HSE06 hybrid DFT gives chalcopyrite CuGaS2 [I-42d] a calculated smallest direct gap of 2.15 eV and a calculated Eg (with SOC) of 2.14 eV. As measured, CuGaS2 (I-42d) has a band gap of 2.38 eV (chalcopyrite, 298 K) and a band gap of 2.43 eV (chalcopyrite, 300 K).
HSE06 hybrid DFT gives orthorhombic MgNb₂O₆ [#60] a calculated smallest direct gap of 5.30 eV, a calculated Eg (with SOC) of 5.30 eV, a mass density of 5.00 g cm⁻³ and an E_compound − E_competing phases of -43 meV per atom. In experiments on it, the optical gap is 4.2 eV (single crystal, 15 K, optical absorption edge) and the density is 5.04 g/cm³ (columbite).
r2SCAN meta-GGA gives monoclinic Ga₂Si₂O₇ [#12] a calculated smallest direct gap of 4.56 eV.
HSE06 hybrid DFT predicts that monoclinic ZnC₆O₈N₂·2H₂O [#15] has a calculated smallest direct gap of 3.08 eV.
HSE06 hybrid DFT predicts that tetragonal Zn₄TeSe₃ [#121] has a calculated smallest direct gap of 2.24 eV.
r2SCAN+U predicts that monoclinic Ca₃Mo₂O₇ [#9] has a calculated smallest direct gap of 1.50 eV.
HSE06 hybrid DFT gives tetragonal Ga₄SnAs₂S [#121] a calculated smallest direct gap of 1.10 eV and a calculated Eg (with SOC) of 1.04 eV.
HSE06 hybrid DFT predicts that tetragonal Ba₅Bi₂O₂ [#123] has a calculated smallest direct gap of 0.71 eV and a calculated Eg (with SOC) of 0.15 eV.
HSE06 hybrid DFT predicts that monoclinic Sb₃AsTe₆ [#11] has a calculated smallest direct gap of 0.47 eV.
HSE06 hybrid DFT gives Mg4SiS6 [Cc] a calculated smallest direct gap of 3.82 eV.
r2SCAN+rVV10 predicts that monoclinic Ga₂S₃ has a calculated smallest direct gap of 2.34 eV. Measurements on it find a band gap of 3.05 eV (monoclinic, single crystal, 300 K, thermoreflectance).
HSE06 hybrid DFT predicts that Cd2GeSiAs4 [I-4] has a calculated smallest direct gap of 0.93 eV and a calculated Eg (with SOC) of 0.87 eV.
HSE06 hybrid DFT gives triclinic BiZrO₄ [#2] a calculated smallest direct gap of 2.12 eV and a calculated Eg (with SOC) of 2.12 eV.
HSE06 hybrid DFT predicts that cubic Ra₂HoAsO₆ [#225] (remark: 4f levels left out) has a calculated smallest direct gap of 4.82 eV.
HSE06 hybrid DFT predicts that Ce2InO2 [I4/mmm] has a calculated smallest direct gap of 0.15 eV, a mass density of 6.19 g cm⁻³ and an E_compound − E_competing phases of 57 meV per atom.
HSE06 hybrid DFT gives monoclinic GeSbSe [#12] a calculated smallest direct gap of 1.15 eV and a calculated Eg (with SOC) of 0.58 eV.
HSE06 hybrid DFT gives karrooite (MgTi2O5) [Cmcm] a calculated smallest direct gap of 4.58 eV, a mass density of 3.68 g cm⁻³ and an E_compound − E_competing phases of -9 meV per atom. Experimentally, it has a band gap of 3.4 eV (pseudobrookite) and a density of 3.66 g/cm³ (theoretical full density).
HSE06 hybrid DFT gives monoclinic BaSc₂O₄ [#15] a calculated smallest direct gap of 5.60 eV.
HSE06 hybrid DFT gives antiperovskite Sr₃SbN a calculated smallest direct gap of 0.97 eV and a calculated Eg (with SOC) of 0.88 eV. When it is measured, the band gap is 1.15 eV (powder, diffuse reflectance) and the optical gap is 1.15 eV (at an unstated temperature, by diffuse reflectance, on a powder).
B3LYP predicts that beta-MnO2 [P42/mnm] has a calculated smallest direct gap of 2.44 eV and a mass density of 5.16 g cm⁻³. Measurements on MnO2 (P42/mnm) find a band gap of 0.25 eV (pyrolusite) and a density of 5 g/cm³ (pyrolusite (beta, rutile type), approximate value).
HSE06 hybrid DFT gives monoclinic Be₂Pb₂AsP₃ [#5] a calculated smallest direct gap of 0.71 eV and a calculated Eg (with SOC) of 0.52 eV.
HSE06 hybrid DFT predicts that orthorhombic SrAg₂SiS₄ [#23] has a calculated smallest direct gap of 2.09 eV.
HSE06+D3 predicts that tetragonal CuIn₂AsTe₂ [#119] has a calculated smallest direct gap of 0.78 eV, a calculated Eg (with SOC) of 0.58 eV, a mass density of 6.07 g cm⁻³ and an E_compound − E_competing phases of 3 meV per atom.
HSE06 hybrid DFT gives rhombohedral Mg₂ScCr₃S₈ [#166] a calculated smallest direct gap of 2.63 eV.
HSE06 hybrid DFT predicts that Nd3HoZr4O14 [R-3m] (remark: 4f levels left out) has a calculated smallest direct gap of 4.91 eV and a calculated Eg (with SOC) of 4.86 eV.
HSE06 hybrid DFT gives TlNdTe2 [R-3m] (remark: 4f levels left out) a calculated smallest direct gap of 1.80 eV and a calculated Eg (with SOC) of 0.82 eV.
HSE06 hybrid DFT predicts that triclinic Al₁₀Ge₂O₁₉ [#1] has a calculated smallest direct gap of 4.34 eV.
HSE06 hybrid DFT predicts that orthorhombic SrLuCuS₃ [#63] has a calculated smallest direct gap of 2.54 eV, a calculated Eg (with SOC) of 2.31 eV, a mass density of 5.50 g cm⁻³ and an E_compound − E_competing phases of -45 meV per atom.
HSE06 hybrid DFT predicts that tetragonal AgMgGaTe₃ [#122] has a calculated smallest direct gap of 1.67 eV and a calculated Eg (with SOC) of 1.45 eV.
HSE06 hybrid DFT predicts that rhombohedral BaGa₂As₂O₇ [#155] has a calculated smallest direct gap of 5.55 eV.
HSE06 hybrid DFT predicts that trigonal Pb₂Sb₂Te₅ [#164] has a calculated smallest direct gap of 0.69 eV and a calculated Eg (with SOC) of 0.13 eV.
HSE06 hybrid DFT gives Ruddlesden-Popper Ba2PbO4 [I4/mmm] a calculated smallest direct gap of 3.11 eV.